Simulation summary

## cassiterite (O₂Sn), +1.5% biaxial strain in the (100) plane
rigid-ion Morse (force field) results
cell volume per atom: 12.1 Å^3/atom
observed: unstrained O2Sn (P42/mnm): volume 11.92 Å³/atom (diffraction)

## BaCa₄Cd (P4/mmm, tetragonal), -1.5% biaxial strain in the (001) plane
r2SCAN+D3(BJ)+SOC results
cell volume per atom: 39.6 Å^3/atom

## AsCu₃ (Pm3̄m, cubic)
BLYP results
cell volume per atom: 25.1 Å^3/atom
observed: AsCu3 (P-3c1): volume 13.48 Å³/atom (diffraction)

## GaO₂SY (P4mm, tetragonal)
optB88-vdW results
cell volume per atom: 16.0 Å^3/atom